Computed values

Within r2SCAN+rVV10, the Sc-Bi compound ScBi$_{3}$ (R$\bar{3}$m) is found to have a formation energy per atom of -0.25 eV atom⁻¹.

Experiment gives Nb2O5 (Ta2O5 type) a formation enthalpy of -1904 kJ/mol, or -2.819 eV/atom (298 K). the niobium oxide Nb$_{2}$O$_{5}$ (P2) was studied in HSE06, where its formation energy per atom equals -2.71 eV atom⁻¹.

the magnesium palladium arsenide MgPdAs (F$\bar{4}$3m) was studied in r2SCAN, where its volume per atom equals 18.3 Å³ per atom.

the lithium strontium rhodium hydride LiSr$_{2}$RhH$_{6}$ (Fm$\bar{3}$m) was studied in r2SCAN with the coupling to phonons, where its γ (r2SCAN) equals 10.32 mJ/(mol K²).

Within PBEsol, trigonal AuLi5N2 (P-3m1) is found to have a ρ$_{calc}$ of 4.81 g/cc and a density of states at the Fermi level of 0.02 per eV per atom.

Within r2SCAN, the magnesium scandium oxide MgSc$_{2}$O$_{4}$ (R3m) is found to have a static dielectric constant ε$_{0}$ of 12.9.

Within r2SCAN+U, CsLiMoO4 (R3) is found to have a formation energy per atom of -2.20 eV atom⁻¹.

Within r2SCAN, CsIrF6 (R-3) is found to have a calculated VBM–CBM gap of 0.46 eV.

Within r2SCAN, the Hf-Ir-Au-Al compound Hf$_{3}$IrAu$_{2}$Al$_{3}$ (P3m1) is found to have a net spin moment of 0.00 μ_B/atom.

Within r2SCAN+rVV10 with independent particles and HSE06's gap, at long wavelengths, ZrSn2SeS5 (P3m1) (gap: HSE06, wavelength: 589, thickness: 500) is found to have a n(0) (IPA) of 2.83 and an independent-particle birefringence Δn in the long-wavelength limit of 0.273.

Within r2SCAN, the molybdenum copper aluminum boride Mo$_{2}$CuAl$_{2}$B$_{2}$ (Cmmm) is found to have a volume per atom of 11.7 Å³ per atom.

LiAgSO4 (I-4) was studied in HSE06, where its calculated VBM–CBM gap equals 4.55 eV.

Within rev-vdW-DF2, the potassium sodium hydride KNa$_{3}$H$_{4}$ (Pm$\bar{3}$m) is found to have a formation energy per atom of -0.22 eV atom⁻¹.

Within r2SCAN+rVV10, from the optical spectrum, the Zr-Cu compound Zr$_{2}$Cu (I4/mmm) is found to have a plasma frequency of the Drude term of 3.94 eV.

Within r2SCAN+rVV10, AuTeI (P2$_{1}$/c) is found to have a ρ$_{calc}$ of 7.38 g/cc, an energy relative to competing phases of 47 meV per atom and a cohesion energy of 2.67 eV atom⁻¹.

Within PBE+D3, SbOF (P21/c) is found to have a ρ$_{calc}$ of 5.25 g/cc.

Within r2SCAN+rVV10, YGeI (P$\bar{3}$m1) is found to have a volume per atom of 29.4 Å³ per atom.

Within r2SCAN, the Ta-Nb-W compound TaNbW (I4mm) is found to have a solar absorptance of a flat surface of 35 %, a daylight transmittance at a film thickness of 200 nm of 0.0 %, an optical reflectivity at a wavelength of 633 nm of 55 %, a −ε′/ε″ (633 nm) of 0.01 and a 633 nm reflectivity contrast between light polarizations of 0 points.

Within r2SCAN+rVV10, In2TeSe2 (Cc) is found to have a m*$_{DOS}$,e of 0.14 m0, a minimum directional electron effective mass of 0.14 m0, a heaviest principal electron mass of 0.17 m0, an energy of the next band above the CBM at the same k-point, relative to the CBM of 0.47 eV, a hole density-of-states effective mass of 1.15 m0 and a hole effective mass in the lightest direction of 0.52 m0.

Within r2SCAN, SnPO$_{3}$F (P1) is found to have a net spin moment of 0.00 μ_B/atom.

Li8ZrO6 (R-3) was studied in HSE06, where its volume per atom equals 8.8 Å³ per atom.

Within HSE06, BeGa2S4 (I-4) is found to have a calculated direct gap E$_{g}$^dir of 3.88 eV.

Within r2SCAN, half-Heusler TiIrSb (F$\bar{4}$3m) is found to have a m*$_{DOS}$,e of 1.46 m0, a minimum directional electron effective mass of 0.71 m0, a heaviest principal electron mass of 0.71 m0, an energy of the next band above the CBM at the same k-point, relative to the CBM of 0.61 eV, a hole density-of-states effective mass of 3.29 m0 and a hole effective mass in the lightest direction of 0.92 m0.

Within r2SCAN, MgSiS4 (C2/m) is found to have a formation energy per atom of -0.87 eV atom⁻¹.

AgSc(SO$_{4}$)$_{2}$ (C2/m) was studied in r2SCAN+rVV10, where its formation energy per atom equals -1.90 eV atom⁻¹.

the chromium sulfide CrS$_{2}$ (C2/m) was studied in r2SCAN+rVV10, where its formation energy per atom equals -0.86 eV atom⁻¹.

Within r2SCAN, Be(N$_{3}$)Cl (P2/c) is found to have a ρ$_{calc}$ of 1.88 g/cc, an energy relative to competing phases of 310 meV per atom and a cohesion energy of 4.29 eV atom⁻¹.

When SrCl2 (Fm-3m) is measured, the volume is 28.23 Å³/atom (diffraction). cotunnite-type SrCl$_{2}$ was studied in r2SCAN+rVV10, where its volume per atom equals 25.3 Å³ per atom.

Within rev-vdW-DF2, the strontium nitride Sr$_{2}$N (R$\bar{3}$m) is found to have a calculated VBM–CBM gap of 0.00 eV.

Rb2HgZnP2 (P-6m2) was studied in HSE06, where its calculated direct gap E$_{g}$^dir equals 0.31 eV.

the Na-Mg-In compound NaMgIn$_{2}$ (P4/nmm) was studied in PBEsol, where its intrinsic resistivity at 300 K equals 11.4 uOhm cm.

Within r2SCAN, the radium zinc fluoride Ra$_{2}$ZnF$_{6}$ (Fm$\bar{3}$m) is found to have a net spin moment of 0.00 μ_B/atom.